- ZrWMo2Si4 (space group Pmm2, No. 25): DFT-PBE volume 16 Å³ per atom
- Ni4InBi (space group P-6m2, No. 187): DFT-r2SCAN volume 14 Å³ per atom
- Ta3Ti (space group Cmmm, No. 65): PET-MAD-S 1.6 (machine-learned potential) volume 18 Å³ per atom
- Ta2Si (ditantalum silicide) (space group I4/mcm, No. 140), (100)-plane biaxial strain: -1%: DFT (LDA) volume 15 Å³ per atom
- Hg2MgZn3Se6 (space group P1, No. 1), P1 ordered phase, 43% dissimilar pairs: DFT-PBE volume 27 Å³ per atom
- CuBiS2 (space group R-3m, No. 166): SevenNet-0 (machine-learned potential) volume 20 Å³ per atom [lab value: CuBiS2 (Pnma): volume 21.81 Å³/atom (diffraction)]
- ε-bismuth oxide, (100)-plane biaxial strain: -1%: DFT-PBEsol volume 17 Å³ per atom [lab value: unstrained Bi2O3 (Pccn): volume 17.62 Å³/atom (293 K, diffraction)]
- NbAg2 (space group P6422, No. 181), at 4.5 gigapascals: DFT-PBE volume 17 Å³ per atom
- NbWS2Se2 (space group P3m1, No. 156): GFN1-xTB (tight binding) volume 18 Å³ per atom
- Ni2Cu (space group Fm-3m, No. 225), at 20 gigapascals: DFT-PBEsol volume 11 Å³ per atom
- zinc-blende ZnSe: DFT-PBE volume 24 Å³ per atom [lab value: volume 22.76 Å³/atom (diffraction)]
- Ge2As2Te5 (space group P-3m1, No. 164), (0001)-plane biaxial strain: -1%: DFT (LDA) volume 26 Å³ per atom
- calcite-type magnesium carbonate: DFT-PBE volume 10 Å³ per atom [lab value: volume 9.31 Å³/atom (diffraction)]
- Zn2SeTe (space group R3m, No. 160), (0001)-plane biaxial strain: +1.5%: DFT (LDA) volume 25 Å³ per atom
- CuFeSe2 (space group P3m1), +1.5% biaxial strain in the (0001) plane: DFT-PBE volume 22 Å³ per atom [lab value: unstrained CuFeSe2 (P-42c): volume 21.12 Å³/atom (diffraction)]
- Al5GaAs4Sb2 (space group P1), -2% biaxial strain in the (100) plane: CHGNet 0.3.0 (machine-learned potential) volume 25 Å³ per atom
- Ta2W3N5 (space group Cm, No. 8): DFT-r2SCAN volume 10 Å³ per atom
- Ba2OI2 (space group Cmmm, No. 65): WC volume 34 Å³ per atom
- germanium-IV, at 8 gigapascals: GFN1-xTB (tight binding) volume 20 Å³ per atom [lab value: Ge (Fd-3m) at ambient pressure: volume 22.63 Å³/atom (298 K, diffraction)]
- BiSb3Se6 (space group Cm, No. 8): MACE-MPA-0+D3(BJ) (machine-learned potential) volume 27 Å³ per atom
- CdZn3O4 (space group Cm): DFT-PBEsol volume 13 Å³ per atom
- Cu7In3 (space group C2, No. 5): DFT-PBE volume 15 Å³ per atom [lab value: Cu7In3 (P-1): volume 14.67 Å³/atom (diffraction)]
- AgI (silver iodide) (space group Fm-3m, No. 225): GFN1-xTB (tight binding) volume 29 Å³ per atom [lab value: AgI (P6mm): volume 34.45 Å³/atom (diffraction)]
- ZnHg5S6 (space group Pm, No. 6): PBE+D3(BJ) volume 25 Å³ per atom
- TaRuCoTi (space group P4mm, No. 99): DFT-PBE volume 15 Å³ per atom
- chalcopyrite copper gallium diselenide, at 4 gigapascals: DFT-PBEsol volume 21 Å³ per atom [lab value: CuGaSe2 (I-42d) at ambient pressure: volume 21.76 Å³/atom (293 K, diffraction)]
- In4PbSiP4 (space group Amm2): PET-OMAD-S (machine-learned potential) volume 23 Å³ per atom
- cubic cadmium sulfide (space group F-43m, No. 216): MACE-MPA-0 (machine-learned potential) volume 26 Å³ per atom [lab value: volume 24.81 Å³/atom (diffraction)]
- CuCl2 (space group Pnnm): DFT (LDA) (remark: doubtful) volume 20 Å³ per atom [lab value: CuCl2 (C2/m): volume 21.92 Å³/atom (diffraction)]
- K2CdF2Cl2 (space group P4/mmm, No. 123): SevenNet-l3i5+D3(BJ) (machine-learned potential) volume 25 Å³ per atom
- NaTaS3 (space group R3c): DFT-PBEsol volume 21 Å³ per atom
- Ni2AgCu3 (space group Pm), +1.2% biaxial strain in the (001) plane: DFT-PBEsol volume 12 Å³ per atom